Relaxed structures from a DFT study of Re on Be's site in BeO (P63mc)

They can include metastable forms and reference structures, such as a clean host or a free molecule. Learned potentials proposed many of the starting structures, and made any amorphous part.

A periodic cell (Be111O112Re, charge -1, atomic moments summing to 1.7 μB), relaxed in r2SCAN with forces of up to 0.13 eV/Å left:
224
Lattice="-1.3454 11.6517 -4.3705 -9.4179 6.991 4.3705 9.4179 -2.3303 8.741" pbc="T T T"
O -1.348 8.534 -2.722
O 0.01 10.848 -2.715
O -2.7 10.853 -2.717
O -4.055 13.204 -2.717
Be -1.347 10.096 -2.192
Be -2.686 12.43 -2.202
O -0.02 3.643 -0.622
O -1.413 5.553 -0.533
O -2.708 7.802 -0.536
O 0 7.795 -0.534
O -4.044 10.101 -0.537
O -1.348 10.105 -0.536
O 1.351 10.1 -0.535
O -5.38 12.418 -0.538
O -2.701 12.421 -0.527
O -6.704 14.725 -0.538
Re 0.035 1.606 -0.388
Be -1.397 3.985 0.013
Be 0 6.239 -0.008
Be -2.725 6.263 0.005
Be -4.044 8.558 -0.002
Be -1.349 8.558 -0.004
Be 1.352 8.553 -0.003
Be -5.381 10.873 -0.002
Be -2.694 10.878 -0.005
Be 0.001 10.876 -0.006
Be -6.716 13.19 -0.003
Be -4.033 13.2 -0.006
Be -8.045 15.479 0.005
Be -5.371 15.525 -0.005
Be -9.354 17.761 0.01
O -4.044 3.885 1.649
O -1.342 8.549 1.649
O -6.692 8.553 1.623
O -4.022 8.553 1.645
O -8.045 10.901 1.622
O -5.37 10.88 1.645
O -2.687 10.876 1.649
O -0.004 10.873 1.649
O 2.673 10.879 1.642
O -6.71 13.212 1.643
O -4.03 13.208 1.647
O -1.345 13.205 1.643
O -5.374 15.536 1.646
O -1.361 3.908 1.66
O 1.358 3.905 1.66
O -5.383 6.211 1.655
O -2.702 6.229 1.659
O 0.001 6.223 1.651
O 2.704 6.224 1.659
O 1.347 8.546 1.651
O 4.038 8.546 1.655
O -9.419 13.203 1.656
O -8.064 15.516 1.658
O 0.004 1.558 1.777
Be 1.345 0.775 2.17
Be -2.69 3.105 2.178
Be 0 3.108 2.172
Be 2.689 3.101 2.176
Be -4.036 5.436 2.188
Be -1.348 5.45 2.188
Be 1.349 5.446 2.186
Be 4.036 5.427 2.184
Be -5.358 7.771 2.194
Be -2.685 7.776 2.189
Be 0.002 7.77 2.182
Be 2.693 7.77 2.189
Be -6.729 10.096 2.185
Be -4.032 10.103 2.184
Be -1.346 10.1 2.182
Be 1.337 10.099 2.183
Be 4.013 10.103 2.192
Be -8.054 12.448 2.195
Be -5.373 12.429 2.183
Be -2.687 12.43 2.176
Be -0.004 12.428 2.176
Be -9.418 14.757 2.188
Be -6.714 14.759 2.188
Be -4.033 14.759 2.181
Be -8.064 17.079 2.185
O -7.651 7.476 3.743
O 6.313 9.836 3.743
O 1.357 0.767 3.845
O 4.041 0.774 3.834
O -2.683 3.102 3.835
O 0 3.119 3.849
O 2.685 3.096 3.835
O 5.378 3.1 3.833
O -6.661 5.32 3.836
O -4.011 5.424 3.835
O -1.338 5.441 3.84
O 1.342 5.437 3.839
O 4.016 5.402 3.835
O 5.32 7.659 3.833
O -5.271 7.766 3.835
O -2.657 7.77 3.839
O 0.003 7.767 3.836
O 2.671 7.756 3.837
O -6.687 10.12 3.825
O -4.016 10.106 3.835
O -1.346 10.098 3.835
O 1.313 10.096 3.834
O 3.927 10.096 3.834
O -5.363 12.44 3.834
O -2.685 12.429 3.83
O -0.006 12.426 3.83
O -8.012 12.533 3.838
O -6.705 14.789 3.838
O -4.033 14.761 3.829
Be 0.001 1.552 4.35
Be 4.037 -0.775 4.366
Be 2.688 1.545 4.365
Be 5.381 1.55 4.368
Be -1.341 3.884 4.368
Be 1.342 3.882 4.367
Be 4.024 3.865 4.367
Be -5.36 6.2 4.36
Be -2.679 6.214 4.369
Be 0.003 6.214 4.372
Be 2.684 6.205 4.368
Be 5.357 6.164 4.372
Be -6.664 8.527 4.373
Be -3.993 8.548 4.373
Be -1.332 8.545 4.371
Be 1.34 8.543 4.369
Be 4.019 8.532 4.359
Be 6.666 8.461 4.375
Be -5.363 10.883 4.365
Be -2.685 10.878 4.367
Be -0.012 10.875 4.367
Be 2.647 10.875 4.37
Be 5.308 10.858 4.373
Be -8.04 10.952 4.379
Be -6.696 13.245 4.375
Be -4.028 13.206 4.365
Be -1.345 13.203 4.365
Be 1.337 13.203 4.365
Be -5.369 15.549 4.373
Be -2.687 15.527 4.361
O 6.692 -0.766 5.992
O 2.685 1.553 6.019
O 5.369 1.557 6.016
O -1.345 3.888 6.022
O 1.345 3.885 6.022
O 4.027 3.878 6.019
O 6.709 3.891 6.013
O -5.374 6.208 6.018
O -2.684 6.215 6.021
O 0.002 6.214 6.025
O 2.687 6.209 6.021
O 5.371 6.199 6.024
O -6.706 8.54 6.025
O -4.019 8.546 6.025
O -1.337 8.542 6.022
O 1.343 8.54 6.021
O 4.032 8.539 6.014
O -5.374 10.871 6.019
O -2.687 10.868 6.018
O -0.004 10.867 6.018
O 2.677 10.869 6.022
O -4.036 13.186 6.012
O -1.345 13.188 6.015
O 1.345 13.183 6.011
O -2.696 15.494 5.989
Be 0 3.104 6.545
Be -1.345 14.754 6.549
Be 4.029 0.778 6.552
Be 6.728 0.777 6.553
Be 2.687 3.103 6.552
Be 5.372 3.107 6.555
Be 8.052 3.128 6.565
Be -4.031 5.437 6.55
Be -1.342 5.438 6.56
Be 1.343 5.435 6.56
Be 4.03 5.43 6.557
Be 6.719 5.44 6.555
Be -5.372 7.764 6.551
Be -2.685 7.767 6.555
Be 0.003 7.764 6.562
Be 2.692 7.765 6.55
Be 5.374 7.76 6.553
Be -4.034 10.094 6.554
Be -1.345 10.095 6.554
Be 1.341 10.094 6.556
Be 4.03 10.092 6.551
Be -2.69 12.419 6.552
Be -0.001 12.418 6.555
Be 2.692 12.417 6.554
Be -4.043 14.733 6.561
O 4.017 0.78 8.202
O 6.696 0.796 8.197
O 0 3.1 8.191
O 2.688 3.103 8.199
O 5.362 3.119 8.207
O -4.032 5.442 8.199
O -1.341 5.438 8.211
O 1.342 5.437 8.21
O 4.033 5.436 8.203
O -2.691 7.769 8.197
O 0.001 7.764 8.212
O 2.693 7.767 8.194
O -1.347 10.095 8.2
O 1.345 10.094 8.202
O -2.695 12.406 8.202
O 0.003 12.403 8.207
O -1.346 14.723 8.198
Be 5.363 1.56 8.736
Be 1.343 3.873 8.731
Be 4.024 3.886 8.744
Be -2.694 6.221 8.735
Be 2.695 6.217 8.735
Be -1.352 8.546 8.735
Be 1.354 8.545 8.736
Be -2.695 10.865 8.738
Be -0.001 10.861 8.745
Be -1.347 13.182 8.736
Be 0.001 6.214 8.766
O 1.352 3.838 10.357
O 0 6.207 10.42
O -1.376 8.572 10.361
Be 2.7 3.077 10.932
Be -1.433 5.384 10.928
Be 1.439 5.377 10.928
Be -0.001 7.883 10.934

A periodic cell (Be111O112Re, charge -3, atomic moments summing to 1.7 μB), relaxed in r2SCAN:
224
Lattice="-1.3454 11.6517 -4.3705 -9.4179 6.991 4.3705 9.4179 -2.3303 8.741" pbc="T T T"
O -1.345 8.512 -2.708
O -4.104 13.212 -2.694
O -2.729 10.766 -2.611
O 0.045 10.758 -2.608
Be -2.678 12.411 -2.3
Be -1.343 10.067 -2.132
O -0.001 3.462 -0.717
O -1.379 5.503 -0.53
O -2.702 7.78 -0.529
O 0.007 7.778 -0.526
O -4.066 10.073 -0.508
O -1.345 10.078 -0.482
O 1.378 10.072 -0.503
O -5.4 12.418 -0.523
O -6.706 14.73 -0.534
O -2.752 12.383 -0.438
Be -1.339 3.89 -0.01
Be -2.702 6.234 0.003
Be 0.004 6.221 -0.004
Be -4.046 8.543 0.007
Be -1.345 8.543 0.012
Be 1.36 8.541 0.009
Be -5.382 10.874 -0.001
Be -2.707 10.868 0.012
Be 0.018 10.868 0.012
Be 2.697 10.871 0.007
Be -6.724 13.2 0.001
Be -4.035 13.19 0.007
Be -8.059 15.551 -0.005
Re 0.013 1.506 0.292
O -5.382 6.223 1.644
O -6.682 8.577 1.568
O 4.04 8.562 1.644
O -8.041 10.895 1.594
O -5.37 10.885 1.65
O -1.345 13.208 1.649
O -5.38 15.535 1.647
O -4.041 3.893 1.652
O -1.358 3.938 1.678
O 1.362 3.936 1.682
O -2.702 6.236 1.657
O 0.004 6.23 1.659
O 2.708 6.237 1.66
O -4.03 8.547 1.656
O -1.343 8.541 1.665
O 1.35 8.546 1.661
O -2.693 10.859 1.678
O 0.002 10.858 1.679
O 2.685 10.882 1.656
O -9.416 13.195 1.653
O -6.718 13.202 1.653
O -4.046 13.214 1.669
O -8.051 15.498 1.662
Be 1.334 0.753 2.057
Be -2.684 3.101 2.191
Be 2.686 3.096 2.193
Be -4.044 5.443 2.193
Be 4.044 5.438 2.191
Be -1.358 5.466 2.191
Be 1.364 5.466 2.194
Be -5.386 7.772 2.201
Be -2.695 7.777 2.192
Be 0.005 7.774 2.189
Be 2.708 7.784 2.197
Be -6.722 10.1 2.163
Be -4.037 10.098 2.191
Be -1.346 10.099 2.19
Be 1.347 10.103 2.193
Be 4.04 10.11 2.199
Be -8.063 12.429 2.196
Be -5.377 12.429 2.191
Be -2.681 12.434 2.159
Be -0.009 12.433 2.16
Be -6.719 14.75 2.186
Be -9.412 14.755 2.185
Be -4.043 14.759 2.187
Be -8.046 17.052 2.2
O -0.006 1.686 2.28
Be 0.001 3.226 2.299
O -7.756 7.622 3.556
O 6.412 9.956 3.568
O 4.061 0.769 3.849
O 5.381 3.105 3.833
O -6.62 5.358 3.816
O -4.004 5.436 3.837
O 4.018 5.407 3.836
O -1.349 5.474 3.847
O 1.355 5.47 3.85
O 5.27 7.685 3.809
O -5.315 7.774 3.838
O -2.676 7.784 3.84
O -0.001 7.781 3.839
O 2.665 7.777 3.839
O -6.708 10.123 3.806
O -4.031 10.107 3.842
O -1.348 10.103 3.844
O 1.328 10.105 3.841
O 3.971 10.109 3.837
O -5.371 12.434 3.84
O -2.689 12.43 3.829
O -0.002 12.431 3.83
O -8.034 12.491 3.844
O -6.705 14.768 3.841
O -4.041 14.756 3.825
O 1.405 0.731 3.932
O -2.681 3.11 3.85
O 2.684 3.103 3.852
O 0.002 3.239 3.966
Be 0.001 1.544 4.231
Be -2.686 15.517 4.343
Be 2.689 1.533 4.378
Be 5.382 1.555 4.368
Be -4.033 3.882 4.362
Be -1.357 3.918 4.406
Be 1.361 3.916 4.408
Be 4.028 3.875 4.366
Be -5.401 6.207 4.355
Be -2.692 6.23 4.368
Be 0.003 6.228 4.37
Be 2.702 6.23 4.364
Be 5.373 6.231 4.361
Be -6.781 8.546 4.364
Be -4.033 8.547 4.372
Be 4.062 8.541 4.353
Be -1.342 8.554 4.369
Be 1.346 8.555 4.367
Be -8.078 10.875 4.363
Be -5.386 10.876 4.367
Be -2.694 10.884 4.366
Be -0.005 10.886 4.366
Be 2.683 10.875 4.375
Be -6.709 13.223 4.377
Be -4.03 13.207 4.372
Be -1.346 13.205 4.361
Be 1.343 13.205 4.374
Be -5.369 15.545 4.376
Be -8.367 6.488 4.522
Be 7.042 8.829 4.529
O -2.686 15.496 5.948
O 2.701 1.558 6.04
O 5.373 1.564 6.015
O -1.362 3.903 6.045
O 1.367 3.9 6.047
O 4.036 3.875 6.017
O 6.718 3.882 6.018
O -5.365 6.206 6.027
O -2.687 6.226 6.019
O 0.003 6.221 6.019
O 2.693 6.218 6.018
O 5.364 6.183 6.024
O 4.026 8.541 6.023
O -4.016 8.551 6.022
O -1.339 8.554 6.016
O 1.339 8.552 6.016
O -5.378 10.878 6.02
O -2.694 10.877 6.017
O -0.007 10.878 6.016
O 2.669 10.875 6.025
O -4.034 13.192 6.01
O -1.345 13.19 6.008
O 1.345 13.193 6.013
O -6.651 8.548 6.055
Be 6.725 0.782 6.534
Be 0.001 3.095 6.525
Be -4.038 5.437 6.543
Be 4.038 5.425 6.545
Be -2.688 7.78 6.543
Be 0.002 7.776 6.547
Be 2.696 7.778 6.536
Be -1.349 10.112 6.549
Be 4.035 0.78 6.562
Be 2.7 3.101 6.56
Be 5.38 3.108 6.557
Be 8.066 3.11 6.563
Be -1.347 5.447 6.557
Be 1.352 5.445 6.557
Be 6.721 5.438 6.552
Be 5.361 7.736 6.564
Be -5.365 7.758 6.562
Be -4.039 10.1 6.552
Be 1.337 10.109 6.551
Be 4.023 10.093 6.56
Be -2.69 12.437 6.559
Be 0 12.437 6.56
Be 2.688 12.429 6.561
Be -4.026 14.761 6.602
Be -1.345 14.759 6.559
O 4.031 0.783 8.211
O 6.709 0.804 8.177
O 0 3.097 8.17
O 2.697 3.101 8.197
O 5.373 3.116 8.208
O -4.032 5.436 8.188
O -1.344 5.445 8.192
O 1.347 5.443 8.193
O 4.036 5.427 8.189
O -2.69 7.781 8.176
O -0.001 7.777 8.187
O 2.69 7.776 8.175
O -1.348 10.107 8.192
O 1.339 10.104 8.196
O -2.694 12.418 8.204
O 0.005 12.417 8.207
O -1.344 14.712 8.177
Be 6.765 -0.777 8.728
Be 5.383 1.556 8.74
Be 1.342 3.863 8.713
Be 4.028 3.884 8.747
Be -2.703 6.228 8.707
Be 0.001 6.222 8.732
Be 2.708 6.227 8.706
Be -1.355 8.557 8.717
Be 1.356 8.554 8.716
Be -2.695 10.885 8.738
Be -0.001 10.882 8.741
Be -1.344 13.226 8.74
O 1.342 3.839 10.315
O -2.732 6.249 10.311
O -1.374 8.567 10.334
O 0.001 6.226 10.363
Be -1.397 5.408 10.818
Be 1.399 5.405 10.809
Be 0.001 7.823 10.869
Be 2.683 3.108 10.974

A periodic cell (Be111O112Re, charge +5), relaxed in r2SCAN with forces of up to 0.25 eV/Å left:
224
Lattice="-1.3454 11.6517 -4.3705 -9.4179 6.991 4.3705 9.4179 -2.3303 8.741" pbc="T T T"
O -1.344 8.542 -2.717
O -2.698 10.856 -2.711
O 0.007 10.854 -2.71
O -4.056 13.208 -2.71
Be -1.345 10.062 -2.136
Be -2.853 12.332 -2.115
O -2.691 12.426 -0.555
O -0.002 3.302 -0.45
O -1.361 5.473 -0.524
O -2.688 7.781 -0.528
O 0 7.772 -0.524
O -4.033 10.099 -0.53
O -1.346 10.098 -0.523
O 1.34 10.097 -0.527
O -5.377 12.429 -0.53
O -6.713 14.751 -0.533
Re -0.002 1.555 -0.36
Be 0.001 6.248 0.018
Be -2.716 6.259 0.01
Be -4.016 8.548 0.011
Be -1.341 8.544 0.018
Be 1.344 8.545 0.014
Be -5.351 10.89 0.013
Be -2.686 10.857 0.025
Be -0.003 10.854 0.027
Be 2.67 10.871 0.015
Be -6.714 13.217 0.011
Be -4.046 13.209 0.021
Be -1.346 13.192 0
Be -8.048 15.487 0.006
Be -5.385 15.535 0.011
Be -1.532 4.047 0.08
Be -9.371 17.619 0.076
O -0.001 1.56 1.49
O -6.708 8.559 1.619
O -8.049 10.884 1.621
O -4.036 13.197 1.649
O -1.347 13.196 1.629
O -4.036 3.884 1.654
O -1.356 3.904 1.671
O 1.354 3.903 1.671
O -5.387 6.214 1.655
O -2.693 6.223 1.664
O 0 6.218 1.678
O 2.692 6.222 1.664
O -4.033 8.545 1.656
O -1.342 8.543 1.665
O 1.344 8.544 1.665
O 4.041 8.548 1.656
O -5.382 10.872 1.659
O -2.69 10.873 1.653
O -0.004 10.873 1.655
O 2.686 10.87 1.656
O -9.419 13.198 1.658
O -6.725 13.203 1.656
O -8.068 15.523 1.655
O -5.382 15.531 1.654
Be -2.721 3.123 2.232
Be 2.718 3.12 2.233
Be -4.038 5.443 2.193
Be 4.038 5.44 2.191
Be -1.361 5.495 2.214
Be 1.36 5.495 2.214
Be -5.357 7.757 2.18
Be -2.687 7.781 2.194
Be 0.001 7.789 2.192
Be 2.688 7.778 2.192
Be -6.711 10.107 2.168
Be -4.028 10.098 2.188
Be -1.347 10.098 2.194
Be 1.336 10.097 2.19
Be 4.011 10.088 2.179
Be -5.381 12.428 2.189
Be -2.693 12.418 2.189
Be -0.002 12.417 2.188
Be -8.069 12.454 2.185
Be -4.06 14.733 2.183
Be -9.413 14.754 2.199
Be -6.723 14.751 2.194
Be -8.033 17.044 2.216
Be 1.509 0.676 2.259
Be -0.001 3.286 2.259
O 1.343 0.772 3.817
O 4.029 0.774 3.841
O -2.686 3.108 3.848
O -0.001 3.108 3.827
O 2.685 3.103 3.85
O 5.373 3.109 3.839
O -6.706 5.403 3.838
O -4.027 5.434 3.843
O 4.021 5.425 3.841
O 5.361 7.734 3.836
O -5.345 7.765 3.837
O -2.675 7.763 3.849
O -6.74 10.091 3.849
O -4.036 10.094 3.839
O -1.349 10.093 3.844
O 1.329 10.09 3.842
O 3.999 10.095 3.837
O -5.386 12.427 3.843
O -2.694 12.42 3.836
O -0.002 12.419 3.836
O -8.057 12.463 3.847
O -4.049 14.743 3.827
O -6.725 14.77 3.843
O -1.333 5.442 3.876
O 1.333 5.441 3.877
O -7.905 7.668 3.917
O 0.001 7.755 3.877
O 2.686 7.764 3.85
O 6.556 9.999 3.914
Be 0 6.222 4.305
Be -2.697 15.411 4.322
Be 2.697 1.552 4.392
Be 5.35 1.574 4.378
Be -1.36 3.878 4.388
Be 1.36 3.875 4.388
Be 4.038 3.88 4.381
Be -5.358 6.198 4.379
Be -2.702 6.221 4.375
Be 2.702 6.218 4.373
Be 5.358 6.168 4.373
Be 6.681 8.299 4.444
Be -3.988 8.55 4.371
Be 4.016 8.532 4.375
Be -6.495 8.622 4.446
Be -1.348 8.557 4.368
Be 1.349 8.551 4.366
Be -5.325 10.904 4.383
Be -2.687 10.873 4.371
Be -0.011 10.87 4.371
Be 2.638 10.874 4.371
Be 5.147 10.956 4.446
Be -6.701 13.25 4.38
Be -4.037 13.187 4.372
Be -1.347 13.16 4.369
Be 1.341 13.183 4.371
Be -5.39 15.535 4.372
Be -7.888 11.037 4.451
O 6.709 -0.76 5.989
O 2.688 1.543 6.02
O 5.379 1.552 6.028
O -1.348 3.879 6.036
O 1.347 3.877 6.037
O 4.037 3.876 6.026
O 6.727 3.885 6.026
O -5.384 6.211 6.025
O -2.692 6.209 6.04
O 2.693 6.207 6.04
O 5.38 6.207 6.021
O -6.711 8.544 6.032
O -4.032 8.545 6.018
O -1.343 8.55 6.04
O 1.344 8.549 6.039
O 4.037 8.543 6.021
O -5.388 10.871 6.024
O -2.696 10.877 6.021
O -0.004 10.878 6.024
O 2.685 10.875 6.019
O -4.041 13.202 6.023
O -1.347 13.201 6.024
O 1.347 13.201 6.021
O -2.686 15.508 5.986
O 0.001 6.213 6.281
Be 6.708 0.788 6.538
Be -0.001 3.072 6.539
Be -1.425 5.388 6.51
Be 1.423 5.388 6.502
Be -2.701 7.78 6.54
Be 2.7 7.773 6.539
Be 0 7.861 6.496
Be -1.354 10.13 6.549
Be -4.058 14.742 6.548
Be -1.346 14.732 6.536
Be 4.029 0.767 6.557
Be 2.714 3.078 6.553
Be 5.384 3.109 6.558
Be 8.069 3.132 6.555
Be -4.054 5.419 6.554
Be 4.059 5.416 6.553
Be 6.726 5.432 6.566
Be -5.331 7.748 6.582
Be 5.344 7.729 6.582
Be -4.029 10.103 6.561
Be 1.338 10.127 6.552
Be 3.983 10.082 6.581
Be -2.698 12.424 6.553
Be 0.002 12.425 6.554
Be 2.684 12.427 6.561
Be 0.001 6.215 8.055
O 4.034 0.77 8.211
O 6.736 0.773 8.221
O -0.001 3.075 8.18
O 2.702 3.09 8.198
O 5.383 3.111 8.214
O -4.055 5.437 8.199
O 4.054 5.435 8.2
O -2.716 7.783 8.186
O 2.716 7.781 8.184
O -1.354 10.116 8.2
O 1.353 10.114 8.2
O -2.698 12.427 8.211
O 0.003 12.423 8.212
O -1.346 14.765 8.217
O -1.354 5.431 8.349
O 1.354 5.43 8.356
O 0 7.777 8.36
Be 1.35 3.757 8.694
Be 4.04 3.882 8.743
Be -2.798 6.27 8.695
Be 2.799 6.268 8.697
Be -1.448 8.612 8.696
Be 1.447 8.609 8.697
Be -2.708 10.882 8.746
Be 0.001 10.877 8.744
Be 5.323 1.586 8.752
Be -1.346 13.136 8.752
Be -1.39 5.41 10.203
Be 1.387 5.41 10.197
Be -0.001 7.816 10.197
O 1.339 3.855 10.358
O -1.37 8.553 10.363
O -0.002 6.213 10.695
Be 2.709 3.088 10.921

A periodic cell (Be111O112Re, charge -2, atomic moments summing to 2.6 μB), relaxed in r2SCAN:
224
Lattice="-1.3454 11.6517 -4.3705 -9.4179 6.991 4.3705 9.4179 -2.3303 8.741" pbc="T T T"
O -1.352 8.524 -2.714
O -2.721 10.85 -2.656
O -4.086 13.2 -2.703
O 0.038 10.749 -2.618
Be -1.346 10.081 -2.15
Be -2.795 12.394 -2.055
O 0.016 3.449 -0.717
O -1.376 5.495 -0.534
O -2.7 7.777 -0.531
O 0.003 7.779 -0.529
O -4.059 10.077 -0.519
O -1.36 10.087 -0.496
O 1.37 10.079 -0.506
O -5.403 12.424 -0.526
O -6.715 14.741 -0.533
O -2.779 12.375 -0.411
Be -1.328 3.899 -0.022
Be -2.7 6.23 0.003
Be 0.005 6.222 -0.006
Be -4.043 8.539 0.004
Be -1.346 8.543 0.008
Be 1.356 8.543 0.008
Be -2.713 10.846 0.045
Be -5.385 10.875 0
Be 0.008 10.874 -0.001
Be 2.694 10.871 0.006
Be -6.733 13.205 0.003
Be -4.066 13.203 0.042
Be -8.066 15.554 0
Re 0.101 1.449 0.262
O -5.383 6.22 1.646
O -6.674 8.58 1.558
O -8.038 10.893 1.593
O -5.367 10.886 1.649
O -1.35 13.204 1.65
O -4.041 3.887 1.652
O -1.359 3.925 1.66
O 1.35 3.913 1.683
O -2.701 6.23 1.656
O 0.002 6.223 1.656
O 2.704 6.227 1.664
O -4.027 8.546 1.652
O -1.341 8.54 1.661
O 1.351 8.543 1.661
O 4.045 8.553 1.659
O -2.694 10.857 1.686
O -0.003 10.864 1.666
O 2.684 10.879 1.655
O -9.418 13.197 1.654
O -6.719 13.202 1.655
O -4.051 13.217 1.681
O -8.054 15.5 1.661
O -5.38 15.534 1.652
Be 1.325 0.731 2.057
O -0.168 1.627 2.212
Be -2.686 3.106 2.187
Be 2.687 3.093 2.189
Be -4.043 5.442 2.191
Be 4.041 5.435 2.191
Be -1.356 5.456 2.185
Be 1.355 5.451 2.194
Be -5.378 7.772 2.19
Be -2.691 7.773 2.191
Be 0.005 7.768 2.187
Be 2.702 7.775 2.194
Be -6.719 10.102 2.162
Be -4.039 10.094 2.199
Be -1.343 10.095 2.194
Be 1.342 10.101 2.187
Be 4.029 10.108 2.195
Be -8.065 12.428 2.196
Be -5.383 12.428 2.2
Be -2.689 12.43 2.178
Be -0.006 12.43 2.168
Be -6.721 14.75 2.19
Be -9.414 14.757 2.185
Be -4.043 14.765 2.198
Be -8.049 17.05 2.201
Be -0.027 3.182 2.276
O -7.735 7.664 3.541
O 6.396 9.957 3.665
O 4.053 0.768 3.849
O -2.686 3.104 3.848
O 2.688 3.104 3.848
O 5.38 3.101 3.835
O -6.664 5.383 3.83
O -4.016 5.433 3.836
O 4.031 5.423 3.84
O -1.349 5.457 3.843
O 1.354 5.459 3.849
O 5.356 7.718 3.846
O -5.307 7.772 3.836
O -2.671 7.777 3.84
O 0.004 7.773 3.838
O 2.687 7.77 3.84
O -6.702 10.121 3.81
O -4.031 10.104 3.846
O -1.347 10.1 3.845
O 1.325 10.102 3.838
O 3.957 10.106 3.839
O -5.371 12.435 3.847
O -2.69 12.43 3.836
O -0.002 12.431 3.83
O -8.033 12.49 3.845
O -6.706 14.77 3.846
O -4.037 14.761 3.839
O 1.376 0.75 3.892
O 0.003 3.197 3.943
Be 0 1.549 4.304
Be 2.683 1.536 4.367
Be 5.381 1.55 4.37
Be -4.037 3.884 4.367
Be -1.353 3.906 4.401
Be 1.358 3.905 4.399
Be 4.032 3.875 4.366
Be -5.4 6.203 4.361
Be -2.692 6.222 4.368
Be 0.002 6.22 4.37
Be 2.699 6.221 4.369
Be 5.383 6.21 4.369
Be -6.701 8.545 4.354
Be -4.019 8.544 4.377
Be -1.338 8.548 4.371
Be 4.05 8.544 4.363
Be 1.347 8.55 4.366
Be 6.809 8.604 4.388
Be -8.075 10.886 4.366
Be -5.383 10.878 4.373
Be -2.693 10.879 4.371
Be -0.008 10.882 4.368
Be 2.664 10.88 4.374
Be 5.343 10.874 4.356
Be -6.712 13.224 4.381
Be -4.031 13.209 4.377
Be -1.345 13.204 4.362
Be -5.371 15.544 4.38
Be -8.314 6.428 4.479
O 6.693 -0.753 5.97
O 2.695 1.555 6.03
O 5.374 1.559 6.02
O -1.359 3.896 6.043
O 1.361 3.894 6.042
O 4.038 3.878 6.016
O 6.719 3.882 6.019
O -5.367 6.203 6.028
O -2.688 6.219 6.02
O 0.002 6.216 6.021
O 2.695 6.215 6.019
O 5.376 6.199 6.024
O -6.65 8.545 6.048
O -4.014 8.545 6.025
O -1.338 8.548 6.019
O 1.342 8.549 6.014
O 4.03 8.545 6.021
O -5.377 10.879 6.024
O -2.694 10.875 6.02
O -0.008 10.877 6.017
O 2.669 10.878 6.024
O -4.033 13.2 6.023
O -1.345 13.189 6.005
O 1.344 13.2 6.017
O -2.687 15.511 5.977
Be 6.726 0.781 6.54
Be -0.001 3.1 6.535
Be -4.037 5.436 6.549
Be 4.042 5.426 6.546
Be -2.686 7.772 6.549
Be 0.002 7.77 6.55
Be 2.694 7.774 6.538
Be -1.338 14.75 6.541
Be 4.032 0.78 6.559
Be 2.698 3.101 6.555
Be 5.38 3.106 6.557
Be 8.067 3.109 6.56
Be -1.348 5.443 6.558
Be 1.349 5.442 6.557
Be 6.726 5.434 6.555
Be 5.37 7.75 6.561
Be -5.364 7.756 6.565
Be -4.039 10.094 6.554
Be -1.348 10.105 6.551
Be 1.334 10.106 6.552
Be 4.009 10.099 6.558
Be -2.688 12.429 6.559
Be 0.002 12.433 6.559
Be 2.685 12.433 6.562
Be -4.022 14.757 6.582
O 4.029 0.784 8.21
O 6.715 0.791 8.189
O -0.003 3.1 8.179
O 2.696 3.102 8.194
O 5.374 3.113 8.208
O -4.032 5.435 8.199
O -1.345 5.443 8.198
O 1.346 5.443 8.197
O 4.041 5.427 8.186
O -2.691 7.772 8.187
O 0 7.772 8.192
O 2.694 7.777 8.172
O -1.348 10.101 8.196
O 1.339 10.103 8.195
O -2.693 12.409 8.206
O 0.005 12.413 8.208
O -1.358 14.693 8.164
Be 2.688 1.557 8.745
Be 5.383 1.558 8.74
Be -1.34 3.876 8.727
Be 1.344 3.866 8.712
Be 4.029 3.882 8.744
Be -2.7 6.223 8.722
Be -0.004 6.22 8.737
Be 2.711 6.228 8.698
Be -1.354 8.552 8.722
Be 1.356 8.552 8.716
Be -2.694 10.873 8.74
Be -0.001 10.875 8.742
Be -1.338 13.2 8.736
O 1.343 3.847 10.32
O -1.374 8.562 10.342
O -0.006 6.222 10.375
Be 1.406 5.421 10.787
Be -1.397 5.419 10.874
Be 0.005 7.823 10.871
Be 2.68 3.112 10.968
